{"compound": "sodium silver gallium telluride (NaAgGa2Te4)", "space_group": "I-4", "method": "AM05", "average volume per atom [Å³/atom]": 32.7}
{"compound": "calcium magnesium oxide", "space_group": "Pmmn", "system": "+0.8% biaxial strain in the (001) plane", "method": "BLYP", "average volume per atom [Å³/atom]": 12.3}
{"compound": "Cd5HgSe4Te2", "space_group": "P3m1", "system": "+3% uniaxial strain along [11-20]", "method": "GGA-PBEsol", "average volume per atom [Å³/atom]": 30.4}
{"compound": "HfSeH2", "space_group": "R-3m", "method": "r²SCAN+D3(BJ)", "average volume per atom [Å³/atom]": 12.7}
{"compound": "indium gallium nitride (InGaN2)", "space_group": "I-42d", "method": "PET-MAD-S 1.6+D3(BJ) (machine-learned potential)", "average volume per atom [Å³/atom]": 13.2}
{"compound": "ReB2", "space_group": "P63/mmc", "method": "HSE06 hybrid DFT", "average volume per atom [Å³/atom]": 8.8}
{"compound": "Ga2PAs", "space_group": "P3m1", "system": "-0.5% biaxial strain in the (0001) plane", "method": "vdW-DF2", "average volume per atom [Å³/atom]": 24.3}
{"compound": "lithium bismuth oxide (LiBiO2)", "space_group": "C2/c", "method": "PET-OMAD-S (machine-learned potential)", "average volume per atom [Å³/atom]": 15.1, "experimental value": "LiBiO2 (Ibam): volume 14.51 Å³/atom (diffraction)"}